- rubidium-intercalated graphite (RbC8): PBE0 cell parameter a 4.946 Å, unit-cell parameter b 8.568 Å, lattice parameter c 22.438 Å; vs experiment: a = 4.926, b = 8.532, c = 22.471 Å (X-ray diffraction, on the paper's own axes)
- Sc5Sn3 (P63/mcm): RPBE cell parameter a 8.533 Å, lattice parameter c 6.164 Å; vs experiment: a = 8.35, c = 6.055 Å (diffraction)
- α-diplatinum silicide: r2SCAN cell parameter a 3.945 Å, lattice parameter c 5.952 Å; vs experiment: a = 3.933, c = 5.91 Å (tetragonal)
- MgCu2-type GdAl2: RPBE cell parameter a 7.982 Å; vs experiment: a = 7.9 Å (Cu2Mg type)
- orthorhombic ZnGeN2 (Pna21): HSE06+D3 cell parameter a 5.409 Å, unit-cell parameter b 6.385 Å, lattice parameter c 5.144 Å; vs experiment: a = 5.467, b = 6.446, c = 5.191 Å (powder XRD, on the paper's own axes)
- LaAl (Cmcm): LDA cell parameter a 9.301 Å, unit-cell parameter b 7.622 Å, lattice parameter c 5.582 Å
- VCl3 (vanadium(III) chloride) (R-3): LDA cell parameter a 5.783 Å, lattice parameter c 16.763 Å; vs experiment: a = 6.012 Å (BiI3 type)
- MoBr3 (molybdenum tribromide) (Pmmn): vdW-DF2 cell parameter a 6.309 Å, unit-cell parameter b 11.804 Å, lattice parameter c 6.825 Å; vs experiment: a = 6.077, b = 11.442, c = 6.605 Å (298 K, diffraction, on the paper's own axes)